Computed values

orthorhombic Li3VS4 (Pmn21); r2SCAN meta-GGA; volume 21.2 Å³/atom
tetragonal Sc2Rh5AuB2 (P4/mmm); r2SCAN meta-GGA; volume 14.1 Å³/atom
defect chalcopyrite CdGa2Se4; r2SCANh; volume 26.0 Å³/atom; vs observed: volume 25.28 Å³/atom (diffraction)
tetragonal ordered Sr0.5Ca1.5Pb (I-42d); r2SCAN meta-GGA; volume 38.2 Å³/atom
tetragonal MgZrBi (P4/nmm); GGA-PBE; volume 24.8 Å³/atom
monoclinic VWCl6 (P2/m); r2SCAN+U+rVV10; volume 23.7 Å³/atom
hexagonal GdFe3B2 (P6/mmm); r2SCAN meta-GGA; volume 11.6 Å³/atom
tetragonal Cs3FeBr5 (I4/mcm); r2SCAN+rVV10; volume 37.7 Å³/atom
perite (PbBiO2Cl); HSE06+D3; volume 18.7 Å³/atom; vs observed: volume 19.49 Å³/atom (diffraction)
tetragonal ordered Cs0.5Li0.5CrAs (P4/nmm); r2SCAN+rVV10; volume 22.8 Å³/atom
orthorhombic KSrSb (Pnma); GGA-PBE; volume 40.7 Å³/atom
monoclinic MnFeO2 (C2/m); r2SCAN+U+rVV10; volume 10.5 Å³/atom
orthorhombic RbSrCl3 (Pnma); r2SCAN+rVV10; volume 32.6 Å³/atom
monoclinic Si2As2Te (Cc); r2SCAN meta-GGA; volume 25.1 Å³/atom
BaAuPb (P-62m); GGA-PBE; volume 31.6 Å³/atom
monoclinic Rb3AuO3 (C2/m); GGA-PBE; volume 22.2 Å³/atom
orthorhombic LaNi5Ge3 (Cmcm); r2SCAN meta-GGA; volume 14.8 Å³/atom
orthorhombic Ba2PdH4 (Pnma); r2SCANh; volume 16.9 Å³/atom
orthorhombic Y2Ni3 (Cmce); r2SCAN meta-GGA; volume 17.3 Å³/atom
KSi2N3 (C2/c); r2SCAN+rVV10; volume 12.1 Å³/atom
tetragonal Cs5Co2F12 (P4/m); r2SCAN+U; volume 20.0 Å³/atom
monoclinic Na3Cu2SiP3 (C2/m); r2SCAN+rVV10; volume 17.1 Å³/atom
tetragonal KOs2O6 (I4122); r2SCAN+rVV10; volume 14.1 Å³/atom; vs observed: KOs2O6 (Fd-3m): volume 14.25 Å³/atom (diffraction)
tetragonal AgThNSe (P4/nmm); HSEsol; volume 19.2 Å³/atom